DFT results

- tetragonal AuSn2In (P4/mmm, #123): LDA volume 22 Å³ per atom
- tetragonal TaMoN (P4/nmm, #129): PET-MAD-S 1.6 (machine-learned potential) volume 12 Å³ per atom [lab value: volume = 12.34 Å³/atom (diffraction)]
- Mg2CdZnSe4 (Amm2): HSE06 volume 26 Å³ per atom
- tetragonal Y3RuNi2 (P4/mmm, #123): PBEsol volume 19 Å³ per atom
- monoclinic HfSe3 (hafnium triselenide) (P21/m, #11): HSE06+D3(BJ) volume 22 Å³ per atom
- zinc-blende InSb (F-43m), +2.4% uniaxial strain along [110]: LDA volume 34 Å³ per atom [lab value: unstrained InSb (F-43m): volume = 34.12 Å³/atom (diffraction)]
- tetragonal ZrRh2Li (P4/mmm, #123): LDA volume 14 Å³ per atom
- orthorhombic OsNi5 (Cmmm, #65): r2SCAN volume 11 Å³ per atom
- tetragonal ordered AlP0.5As0.5 (P-4m2, #115), at 4 GPa: r2SCAN volume 21 Å³ per atom
- monoclinic Nb3SeO8 (C2/m, #12): rVV10 volume 13 Å³ per atom
- cubic ordered Mg0.25Cd0.75O (P-43m, #215), +1.5% uniaxial strain along [110]: PBEsol volume 15 Å³ per atom
- monoclinic Cu2Al2SeSTe2 (C2, #5): SevenNet-0+D3(BJ) (machine-learned potential) volume 23 Å³ per atom